| Crystal | Space group | Method | Volume [Å³/atom] | experimental value |
|---|---|---|---|---|
| rocksalt mercury telluride | Fm-3m, #225 | r²SCAN+rVV10 | 28 | HgTe (F-43m): volume = 33.70 Å³/atom (diffraction) |
| KMgSb | P4/nmm | DFT-r2SCAN | 32 | volume = 31.65 Å³/atom (diffraction) |
| AlZnMn4Mo2 | R-3m, #166 | DFT-PBE | 13 | - |
| Re2Gd2I | P6_3/mmc, #194 | r²SCAN+rVV10 | 26 | - |
| LuLaO2F2 | R-3m, #166 | DFT-PBE | 14 | - |
| Ba2TlSbO6 | I4/m, #87 | DFT-r2SCAN | 15 | - |
| PdBr4 | Cmmm | rev-vdW-DF2 | 26 | - |
| NbKSe2 | P6_3/mmc, #194 | r²SCAN+rVV10 | 23 | volume = 22.34 Å³/atom (diffraction) |